First-principles data

Within rSCAN, an isolated sheet of SnSSe (remark: doubtful: it includes the strain energy of another functional's geometry) is found to have a ΔE_f of -0.44 eV atom⁻¹.
barium titanium vanadium sulfide (Ba2TiVS6) (P-3m1) ((11-20) plane strained biaxially by +1.5%) was studied in PW91, where its calculated E_g equals 0.00 eV.
Cs6OCl4 (R-3c) was studied in DFT (LDA), where its CBM effective mass equals 0.36 m_e.
gallium phosphide (GaP) was studied in DFT-r2SCAN, where its G_H equals 57.43 GPa, its Young's modulus E in the Hill approximation equals 142.0 GPa, its c11 equals 141.0 GPa, its c12 equals 63.85 GPa and its c44 equals 74.97 GPa. In experiments on GaP (F-43m), the shear modulus is 55.3 GPa (isotropic average of measured elastic constants), the Young's modulus is 140 GPa, the C11 is 141.2 GPa (cubic ZnS structure), the C12 is 62.5 GPa (cubic, single crystal) and the C44 is 70.5 GPa (cubic, single crystal).
CrWN2 (Pmm2) (+2% uniaxial strain along [010]) was studied in DFT-PBE, where its cell volume per atom equals 9.5 Å3/atom.
intermetallic TiTaMo4 (Amm2) was studied in PET-OMat-S (machine-learned potential), where its bulk elastic modulus equals 212 GPa.
intermetallic WAg (Pm-3m) (P = 4 GPa) was studied in DFT-r2SCAN, where its calculated E_g equals 0.00 eV.
Sn3Si7 (R3m) (-3% biaxial strain in the (0001) plane, other dimensions held) was studied in DFT-PBEsol, where its D(E) averaged from about 0.2 eV below to about 0.2 eV above E_F equals 0.106 states/eV per atom, its ΔE vs. the undeformed cell equals 24.55 meV atom⁻¹ and its mean in-plane stress (negative in compression) equals -5.791 GPa.
Rb2SBr3I3 (R3m) was studied in GLLB-SC (remark: doubtful), where its CBM effective mass equals 0.29 m_e.
AgCu3Ni2Sn2 (Amm2) (at 12 GPa) was studied in DFT (LDA), where its calculated E_g equals 0.00 eV.
K2Mg2SbBi (P4mm) was studied in PBE+D3(BJ), where its CBM effective mass equals 0.10 m_e.
Within optB86b-vdW, intermetallic Fe2Ni (Cmme) is found to have a D(E) averaged from about 0.2 eV below to about 0.2 eV above E_F of 1.088 states/eV per atom, a spin polarization near the Fermi level of -0.05 % and a largest on-site spin moment of 2.392 μB.